DFT results

Crystal	Symmetry	System	Functional	Ionization energy [eV]	measured
BaCa<sub>2</sub>V<sub>2</sub>O<sub>8</sub>	R-3	(01-15) surface, top layer O, then O and O, from the bulk band edges	HSE06	8.22	-
BaZrO<sub>3</sub> (barium zirconium oxide)	Imma	(010) surface, top layer ZrO<sub>2</sub>, then BaO, from the bulk band edges	r²SCAN	5.70	-
SrYBS4	P21/m	(010) surface, ending in S over SrYBS2, from the bulk band edges	r²SCAN	5.85	-
In<sub>2</sub>GaAs<sub>3</sub>	I-4m2	(116) surface, top layer In<sub>2</sub>GaAs<sub>3</sub>, then In<sub>2</sub>GaAs<sub>3</sub>, from the bulk band edges	r2SCAN+rVV10	5.04	-
Cu<sub>2</sub>(PO<sub>4</sub>)F	C2/c	(10-1) surface, top layer O, then O and Cu, from the bulk band edges	r²SCAN	6.97	-
Ca(OH)Cl (calcium hydroxide chloride)	P6<sub>3</sub>mc	(11-20) surface, top layer Ca(OH)Cl, then Ca(OH)Cl, from the bulk band edges	HSE06	7.51	-
HfZrS6	Pm	(001) surface, ending in 2 S over Zr, from the bulk band edges	r2SCAN+rVV10	6.11	-
Sr<sub>2</sub>SnO<sub>4</sub> (distrontium stannate)	P4<sub>2</sub>/ncm	(100) surface, top layer a half layer of O, then O, from the bulk band edges	r²SCAN	6.34	-
Ba2Cd(BO3)2	C2/m	(20-1) surface, ending in O over B, from the bulk band edges	r²SCAN	6.23	-
LuYO<sub>2</sub>(O<sub>2</sub>)	Cm	(100) surface, top layer O, then O and Lu, from the bulk band edges	r²SCAN	6.78	-
NaGe3P3	Pmc21	(010) surface, ending in NaP over Ge, from the bulk band edges	HSE06	4.87	-
Al<sub>2</sub>TiO<sub>5</sub> (dialuminium titanium pentaoxide)	Cmc2<sub>1</sub>	(110) surface, top layer 2 O, then O, from the bulk band edges	HSE06	8.05	-
YSc<sub>3</sub>(BO<sub>3</sub>)<sub>4</sub>	R32	(11-23) surface, top layer O, then 2 O and B, from the bulk band edges	r²SCAN	7.06	-
TlAgTe	Pnma	(100) surface, top layer Te, then Ag, from the bulk band edges	r2SCAN+rVV10	5.06	-
Cs<sub>2</sub>TeO<sub>4</sub> (caesium tellurate)	Pnma	(010) surface, top layer O, then Cs<sub>2</sub>TeO<sub>2</sub>, from the bulk band edges	HSE06	7.59	-
stannite copper manganese tin selenide	I-42m	(001) surface, top layer a half layer of Cu, then 2 Se, pattern: 2 of 2 that end so, from the bulk band edges	HSE06	5.38	-
NbP<sub>2</sub>S<sub>8</sub>	P-4n2	(001) surface, top layer 2 S, then P, from the bulk band edges	HSE06	6.04	-
BaTeF<sub>6</sub>	Fdd2	(110) surface, top layer 2 F (out of 3 F), then a half layer of F, a half layer of Te, BaF, F, F, a half layer of F, F (out of 3 F) and 2 F, from the bulk band edges	HSE06	9.65	-
C<sub>10</sub>H<sub>8</sub>N<sub>6</sub>Se<sub>2</sub>Zn	Cmce	(130) surface, top layer H, then HSe, C<sub>2</sub>H (out of C<sub>4</sub>H<sub>2</sub>N), N, C, C<sub>2</sub>HN (out of C<sub>4</sub>H<sub>2</sub>N), H, N, Zn, N and HSe, from the bulk band edges	HSE06	6.55	-
Li<sub>2</sub>MgBr<sub>4</sub>	Cmmm	(010) surface, top layer MgBr<sub>2</sub>, then Br, from the bulk band edges	r²SCAN	7.16	-
Ag<sub>2</sub>SnTeS<sub>2</sub>	Cmc2<sub>1</sub>	(010) surface, top layer 2 Ag, then 2 S, from the bulk band edges	HSE06	5.88	-
Ag<sub>2</sub>Al<sub>2</sub>SeS<sub>3</sub>	C2	(110) surface, top layer Se, then Al, from the bulk band edges	r²SCAN	6.30	-
stillwellite-type barium borophosphate	-	(10-10) surface, top layer a half layer of O, then a half layer of O and BaP, from the bulk band edges	HSE06	8.02	-
Ca<sub>3</sub>MgO<sub>4</sub>	Pmmm	(102) surface, top layer Ca<sub>3</sub>MgO<sub>4</sub>, then Ca<sub>3</sub>MgO<sub>4</sub>, from the bulk band edges	r²SCAN	4.47	-
Ca<sub>3</sub>Ga<sub>2</sub>P<sub>4</sub>	C2/c	(10-1) surface, top layer Ga, then CaP, from the bulk band edges	HSE06	4.04	-
LiInW<sub>2</sub>O<sub>8</sub> (lithium indium double tungstate)	C2/c	(110) surface, top layer O, then O, from the bulk band edges	r²SCAN	8.90	-
chalcopyrite CuBS<sub>2</sub>	-	(103) surface, top layer S, then B, from the bulk band edges	HSE06	6.75	-
4M-yttrium selenide fluoride	-	(100) surface, top layer F, then Y, from the bulk band edges	HSE06	6.20	-
Ca2MnO4	I4/mmm	(100) surface, ending in Ca2MnO4 over Ca2MnO4, from the bulk band edges	r2SCAN+U	5.24	-
NiCoCr<sub>4</sub>S<sub>8</sub>	F-43m	(100) surface, top layer Cr<sub>2</sub>S<sub>4</sub>, then Co, Cr<sub>2</sub>S<sub>4</sub> and Ni, from the bulk band edges	r²SCAN	6.01	-
half-Heusler titanium cobalt antimonide	-	(100) surface, top layer a half layer of Co, then TiSb, from the bulk band edges	r²SCAN	4.36	-
rutile SnO2	P42/mnm	(110) surface, ending in O over Sn2O2, from the bulk band edges	r²SCAN	8.25	SnO2 (rutile, P42/mnm): ionisation energy = 8.5 eV